LDA gives Li2SnWO6 (R3) a theoretical band gap of 2.75 eV.
PBEsol predicts that Zn3HgS4 (P3m1) has a theoretical band gap of 0.83 eV.
SevenNet-l3i5+D3(BJ) (machine-learned potential) gives chalcopyrite CdGeAs2 (I-42d) (remark: without LO-TO splitting) a highest phonon wavenumber at q = 0 (without LO–TO splitting) of 243 cm⁻¹. When it is measured, the highest zone-centre phonon is 274 cm⁻¹ (at room temperature, by Raman scattering, on a slice of an ingot).
HSE06 predicts that a 2D slab of Sn3WS4Se4 has a theoretical band gap of 0.00 eV.
PET-MAD-S 1.6 (machine-learned potential) gives Na3Cl2I (P-3m1) (+2.4% biaxial strain in the (0001) plane) an atomic volume of 26.1 A^3/atom.
rVV10 gives WMoTe4 (Pmma) (+0.5% uniaxial strain along [001]) an atomic volume of 26.7 A^3/atom.
GW (G0W0 from PBE) predicts that RuFe3Si4 (R3) (+1% biaxial strain in the (0001) plane, other dimensions held) (remark: doubtful: the step to a band edge, which was taken from another method's bands, may not hold here) has a theoretical direct band gap of 0.212 eV.
LDA predicts that In2Ga2NAs3 (R3m) (remark: doubtful: it includes the strain energy of another functional's geometry) has a ΔHf of -0.15 eV/atom.
PBE gives GaAlNAs (Cm) (Cm order with 50% unlike pairs) (remark: doubtful: it includes the strain energy of another functional's geometry) an energy relative to the Pm ordering of -0.638 meV/atom.
LDA predicts that NbPtS4 (P2/m) (at 1 GPa) has an atomic volume of 17.8 A^3/atom.
PET-MAD-S 1.6 (machine-learned potential) gives rock salt CdSe a G_Hill of 30.31 GPa, a polycrystalline Young's modulus (Hill) of 78.44 GPa and a relative energy vs. the P3221 polymorph of 17.53 meV/atom. Measurements on CdSe (P63mc) find a shear modulus of 15.3 GPa and a Young's modulus of 50 GPa.
r²SCAN predicts that IrCuAl (C2/m) (at 8 GPa) has a d_max from Ir to its first coordination shell of 2.980 Å and a volumetric change of -3.622 %.
PBE gives ZnCd3S4 (Amm2) (Imm2 order) an energy relative to the P-43m ordering of 8.364 meV/atom.
PBEsol predicts that Sr6N2PSb (P4/mmm) has an atomic volume of 26.2 A^3/atom.
vdW-DF-cx predicts that ZrTiV4Si12 (P2) (+2.25% shear strain between [100] and [010]) has a density of states N(E) averaged over approximately EF ± 0.4 eV of 0.369 states/eV per atom, an E(ε) − E(0) of 2.462 meV/atom and a shear stress component of 2.615 GPa.
CHGNet 0.3.0 (machine-learned potential) gives MnZnOTe (P3m1) (+2% biaxial strain in the (0001) plane) an atomic volume of 21.0 A^3/atom.
PET-OMAD-S (machine-learned potential) gives ZrNbCSi (R3m) an incompressibility of 162 GPa.
PBEsol gives Cd3ZnTe2Se2 (Cmm2) (+0.5% biaxial strain in the (010) plane) a mh* (harmonic average over directions) of 0.106 m0.
PBE+D3(BJ) predicts that Re3S4Cl (P-1) has a d_max from Re to its first coordination shell of 2.651 Å.
PBE gives Sc2AlGa3P6 (Cm) (at 1.5 GPa) a density of states N(E) averaged over approximately EF ± 0.4 eV of 0.291 states/eV per atom.
r²SCAN gives SrAl2HfO6 (R32) (at 1.5 GPa) a theoretical band gap of 4.39 eV.
MACE-MPA-0 (machine-learned potential) gives pyrite-type RuS2 (remark: doubtful: it includes the strain energy of another functional's geometry) a ΔHf of -0.53 eV/atom. Experiment gives it a formation enthalpy of -205.9 kJ/mol (298 K).
PBE+D3(BJ) predicts that zinc-blende CdTe (F-43m) (+1% uniaxial strain along [111]) (remark: without LO-TO splitting) has a highest phonon wavenumber at q = 0 (without LO–TO splitting) of 143 cm⁻¹. When unstrained CdTe (F-43m) is measured, the highest zone-centre phonon is 141 cm⁻¹ (Raman scattering).
PBEsol gives NaAlS2 (I4_1/amd) a mh* (harmonic average over directions) of 0.453 m0.